Calculations on the (010) face of HfGe2 in Cmcm with DFT (r2SCAN) (remark: on (010), O next to Hf, H to Ge) yield a r2SCAN dissociative adsorption energy of H2O (adjacent fragments) of -0.56 eV.
With DFT (r2SCAN), we obtain for Cd2SiTe4 in I-42m a modulus of rigidity (G) of 12 GPa and a Young's modulus of elasticity of 32 GPa.
Calculations on Sc3NiAl3Si2 in P-62m with DFT (r2SCAN) yield a net magnetization of 0.00 Bohr magnetons per atom.
Calculations on ScMn6Sn6 in P6/mmm with DFT (r2SCAN) (remark: the magnetic order is undecided) yield a largest atom-resolved magnetic moment of 3.59 Bohr magnetons, a μ_0M_s of 0.00 T, an unsigned degree of spin polarisation at E_F of 0.00 % and a magnetic energy difference ΔE = E_other − E_FM (lowest-energy other order) of -2 meV per magnetic atom. In the lab, it shows an ordered moment of 2.15 μB (powder, for Mn, 2 K, neutron diffraction).
With r2SCANh, we obtain for Cu16Cd7GeSi8Se24S8 in Cm a volume of 21.5 A^3/atom.
With r2SCAN+rVV10, we obtain for the (001) face of Ir2AsO6 in C2/m a WF of 5.18 eV.
With RPA, on RPBE's structures, we obtain for the (001) face of D022 TaAl3 (sites: 2) a ΔE_ads of CO at the RPA level of -1.50 eV.
With DFT (r2SCAN), we obtain for HoPd2In7 in I4/mmm a density of 8.64 g/cm³, a formation energy ΔE_cp relative to the most competing phases of -10 meV per atom and a DOS at the Fermi level of 0.29 per eV per atom.
With r2SCAN+U, we obtain for MgTeO3 in Pnma a net magnetization of 0.00 Bohr magnetons per atom.
Calculations on the (001) face of LaMnAl11 in C2/m with RPBE yield a nitrogen adsorption energy calculated with the RPBE functional of -0.96 eV.
Calculations on the (30-31) face of CaPd5 in P6/mmm with DFT (r2SCAN) yield a surface formation energy of 1.41 J m⁻².
Calculations on the (30-31) face of Ni3Sn-type Ti3In with DFT (r2SCAN) yield a WF of 4.18 eV.